First-principles data

1. TaNiGa [I4mm], (110) surface, 12.1 Å film: r²SCAN mean distance to the closest neighbouring atom 2.481 Å, slab thickness between the outermost nuclei 10.51 Å, smallest interatomic separation 2.348 Å
2. (10-10) AuCuO2 surface [#194], 10.3 Å thick layer: r²SCAN surface energy per unit area 0.7 J m⁻²
3. RbCaH3 [Pm-3m]: vdW-DF polycrystalline Poisson's ratio ν (Hill average) 0.175, longitudinal wave speed cL in a polycrystal 4.695 km s⁻¹, shear sound speed (polycrystalline) 2.945 km s⁻¹, Debye characteristic temperature from elastic data 360.0 K
4. BiCuCa [#186]: r²SCAN (remark: doubtful: it relaxed to a cell whose proportions differ from the given one's by over 8%) lowest zone-center optical phonon frequency (negative if imaginary) 20.22 1/cm
5. FePd5, (010) film, about 11 Å thick: GGA-PBEsol work function φ 5.0 eV
6. K4Ru2OCl10 [I4/mmm], Ca substituting for K (12-fold site), 12.5% Ca: HSE06 (remark: doubtful: the cells may be in different spin or electronic states, so their differences needn't come from the stated change) theoretical widest band gap in the vicinity of the Fermi level 0.898 eV, theoretical ε(lowest unoccupied) − ε(highest occupied) 0.898 eV
7. CdCsN3O6 [#146], neutral nitrogen self-interstitial (N(i)), supercell size: 33 atoms: HSE06 theoretical widest band gap in the vicinity of the Fermi level 2.228 eV, theoretical ε(lowest unoccupied) − ε(highest occupied) 1.916 eV, cell spin magnetic moment 1 Bohr magnetons, maximum local spin moment 0.228 Bohr magnetons
8. (101) CuPt5Co4 surface [#123], 10.6 Å thick layer: GGA-PBEsol magnetic moment 0.9 μ_B/atom
9. (100) Ni5ZrB2 surface [#71], 5.1 Å thick layer: HSE03 theoretical band-gap energy 0.0 eV
10. Y2VIr3 [R-3m], Ta substituting for V, 1 in 4: r²SCAN average DOS within approximately ±0.4 eV of the Fermi level 0.542 states/eV per atom
11. SnZnCu2Se4 [#121], ruthenium atom occupying a copper lattice site (Ru(Cu)), 1 out of 8: GGA-PBEsol (remark: doubtful: the moment doesn't fit the electron count, so bands are partly filled on this k-mesh) cell spin magnetic moment 1.889 Bohr magnetons, maximum local spin moment 0.982 Bohr magnetons
12. Heusler AlCo2Ta: HSE06 average DOS within approximately ±0.4 eV of the Fermi level 0.186 states/eV per atom, maximum local spin moment 1.374 Bohr magnetons; vs observed: ordered moment 0.75 μB (for Co)
13. MnFe2Al [I4/mmm], Co substituting for Al, 1 in 8: GGA-PBEsol (remark: doubtful: the moment doesn't fit the electron count, so bands are partly filled on this k-mesh) cell spin magnetic moment 4.175 Bohr magnetons, maximum local spin moment 2.191 Bohr magnetons
14. ZrBrCl, selenium atom occupying a chlorine lattice site (Se(Cl)) in a sheet, Se doping level: 12.5%: HISS (remark: doubtful: the step to a band edge, which was taken from another method's bands, may not hold here) theoretical widest band gap in the vicinity of the Fermi level 1.069 eV, theoretical ε(lowest unoccupied) − ε(highest occupied) 1.069 eV
15. δ-Ni2Al3, zirconium atom occupying an aluminum lattice site (Zr(Al)) (6-fold site), 1 out of 18: WC average DOS within approximately ±0.4 eV of the Fermi level 0.311 states/eV per atom
16. NbBiSr2O6 [#146], neutral oxygen self-interstitial (O(i)), supercell size: 30 atoms, reference: pure elements: GGA-PBEsol defect formation energy 0.4 eV
17. SnSSe [#26]: r2SCAN+D3(BJ) cell length a 3.745 Å, unit cell dimension b 6.470 Å, ρ 5.152 g cm⁻³, mean distance to the closest neighbouring atom 2.621 Å, average distance d_avg from Se to the 3 nearest atoms 2.690 Å
18. InAl2Cu9 [#71]: GGA-PBEsol enthalpy of formation -0.1 eV atom⁻¹
19. Al3NiPt [#156], neutral vacant aluminum site (Va(Al)) (site 1 of 9), supercell size: 45 atoms, reference: pure elements: rev-vdW-DF2 (remark: doubtful: it includes the strain energy of another functional's geometry) defect formation energy 3.1 eV
20. K2YSbS4 [P2/m], neutral K vacancy (site 1 of 2), 32-atom cell: HSE06 theoretical widest band gap in the vicinity of the Fermi level 2.033 eV, theoretical ε(lowest unoccupied) − ε(highest occupied) 0.000 eV
21. ZrBaO3 [#74], lead atom occupying a barium lattice site (Pb(Ba)), 1 out of 8: optB86b-vdW (remark: doubtful: it includes the strain energy of another functional's geometry) energy of substitution 4.4 eV
22. Mo5WNb6 [#71]: GGA-PBEsol theoretical band-gap energy 0.0 eV
23. (110) ScRbCs2F6 surface [#225], 13.2 Å thick layer: HISS+SOC ionization energy 9.4 eV
24. Sb4S3Te3 [#10]: rVV10 theoretical band-gap energy 0.0 eV
25. (10-10) Sn2Al3CoY3 surface [#189], 12.4 Å thick layer: r²SCAN work function φ 3.5 eV
26. AgSbSe3 [#12]: r²SCAN cell length a 14.83 Å, unit cell dimension b 3.943 Å, unit cell dimension c 10.09 Å, ρ 5.644 g cm⁻³, mean distance to the closest neighbouring atom 2.622 Å, angle β between the conventional lattice vectors a and c 111.4 degrees
27. V7Ti5 [#164]: r²SCAN cell length a 5.030 Å, unit cell dimension c 8.221 Å
28. Hf3RhCoCuAl3 [P-6], neutral Al-on-Hf antisite, 27-atom cell: HSE06 average DOS within approximately ±0.4 eV of the Fermi level 0.289 states/eV per atom
29. NiPt4Fe5 [#47]: r²SCAN magnetic moment 1.7 μ_B/atom
30. In8As3Sb5 [Cm]: r²SCAN cell length a 7.826 Å, unit cell dimension b 4.521 Å, unit cell dimension c 29.67 Å
31. AlInPd2Ba [#129]: r²SCAN (remark: doubtful) average DOS within approximately ±0.2 eV of the Fermi level 0.578 states/eV per atom
32. TaY3O7 [#2]: DD-RSH-CAM theoretical widest band gap in the vicinity of the Fermi level 6.541 eV, theoretical ε(lowest unoccupied) − ε(highest occupied) 6.541 eV